Simulation summary

Crystal; Symmetry; System; Functional; Remark; Cell volume per atom [A^3/atom]; expt.
face-centered cubic Pt; -; -; DFT (LDA); -; 15; volume = 15.09 Å³/atom (diffraction)
vacancy-ordered double perovskite Cs2PbCl6; -; -; LAK; -; 32; volume = 31.57 Å³/atom (diffraction)
rutile GeO2; P42/mnm; +1.5% isotropic strain within the (100) plane; PET-OMAD-S (machine-learned potential); -; 10; unstrained GeO2 (P42/mnm): volume = 9.22 Å³/atom (diffraction)
Ni3Si; Pm-3m; -; GFN1-xTB (tight binding); -; 13; -
face-centered cubic Pb; -; -; PET-OMAD-S (machine-learned potential); -; 30; volume = 30.33 Å³/atom (diffraction)
zinc-blende ZnSe; F-43m; -1% isotropic strain within the (111) plane; DFT-PBE; -; 23; unstrained ZnSe (F-43m): volume = 22.55 Å³/atom (diffraction)
bcc Mo; -; under an applied pressure of 15 GPa; AM05; -; 15; Mo (Im-3m) at ambient pressure: volume = 15.57 Å³/atom (diffraction)
CsKH2F4; I422; -; DFT-r2SCAN; -; 16; -
K2Te; Fm-3m; -; PET-OMAD-S (machine-learned potential); -; 44; volume = 46.50 Å³/atom (diffraction)
InScN2; P3m1; -; DFT-PBEsol; -; 15; -
Pt2Si; I4/mmm; at 7.5 GPa; PET-MAD-S 1.6 (machine-learned potential); doubtful; 15; Pt2Si (I4/mmm) at ambient pressure: volume = 15.49 Å³/atom (diffraction)
beta-Li3Sb; -; +1.6% isotropic strain within the (001) plane; PBEsol+D3(BJ); -; 16; unstrained Li3Sb (Fm-3m): volume = 17.64 Å³/atom (diffraction)
HfSnC2; P-4m2; -; vdW-DF-cx; -; 16; -
ordered Mg0.5Hg0.5; Pm-3m; -; DFT (LDA); -; 20; volume = 20.35 Å³/atom (diffraction)
Ta2NbCN2; P3m1; -; DFT-PBEsol; -; 11; -
hexagonal-diamond Ge; -; under an applied pressure of 3 GPa; DFT-PBE; -; 23; Ge (Fd-3m) at ambient pressure: volume = 22.64 Å³/atom (298 K, diffraction)
zinc-blende GaP; F-43m; -0.8% isotropic strain within the (001) plane; DFT-PBE; -; 21; unstrained GaP (F-43m): volume = 20.24 Å³/atom (diffraction)
ordered RbBr0.25Cl0.75; Pm-3m; -; DFT-PBEsol; -; 36; -
MgO; Fm-3m; under an applied pressure of 3 GPa; PET-OMat-S+D3(BJ) (machine-learned potential); -; 9; MgO (Fm-3m) at ambient pressure: volume = 9.35 Å³/atom (300 K, diffraction)
cooperite (PtS); -; uniaxially strained by +3% along [001]; DFT-r2SCAN; -; 19; unstrained PtS (P42/mmc): volume = 18.36 Å³/atom (diffraction)
ordered HgSe0.75S0.25; P-43m; -; Stillinger-Weber (force field); -; 27; -
ordered Ge0.5Si0.5C; P-4m2; -; LAK; -; 11; -
B2 LuZn; -; -; SCAN; -; 20; volume = 21.27 Å³/atom (diffraction)
TiW2N3; P-6m2; -; DFT-r2SCAN; -; 10; -